Simulation summary

compound & space group & case & functional & remark & result & expt. \\
\hline
MgPbSSe & P4/mmm & - & PET-MAD-S 1.6 (machine-learned potential) & without LO-TO splitting & highest zone-center phonon 184 cm⁻¹ & - \\
WFe2Ni & I4/mmm & - & AM05 & - & formation energy 0.00 eV per atom & - \\
Ag$_2$CuPbTe$_4$ & I-42m & - & PBEsol & - & bulk modulus 49 GPa & - \\
MgGa2Te4 & P-42m & - & HSE06 & without LO-TO splitting & highest zone-center phonon 266 cm⁻¹ & - \\
Al$_3$BP$_3$Sb & P3m1 & pressure: 2 GPa & PBEsol & - & lowest optical phonon at the zone centre (negative if imaginary) 39.51 cm⁻¹ & - \\
SrVP$_2$O$_8$ & C2/m & - & r2SCAN & - & lowest optical phonon at the zone centre (negative if imaginary) 41.28 cm⁻¹ & - \\
In$_2$Al$_5$As$_4$Bi$_3$ & R3m & - & HSE06 & - & formation energy -0.26 eV per atom & - \\
thortveitite (Sc2Si2O7) & C2/m & - & SCAN+rVV10 & - & volume 11.5 Å³ per atom & volume 11.47 Å³/atom (diffraction) \\
BaMgO$_2$ & P3$_1$21 & - & MACE-MPA-0+D3(BJ) (machine-learned potential) & - & volume 17.1 Å³ per atom & - \\
Sc$_3$Pt$_2$Sn$_3$ & P-62m & - & r2SCAN & - & formation energy -0.97 eV per atom & - \\
Cs$_8$AsPI$_2$ & C2/m & - & PET-OMat-S (machine-learned potential) & - & formation energy -0.70 eV per atom & - \\
Ba2Bi2O2S3 & C2/m & -2.25% biaxial strain in the (100) plane & r2SCAN & - & volume 24.3 Å³ per atom & - \\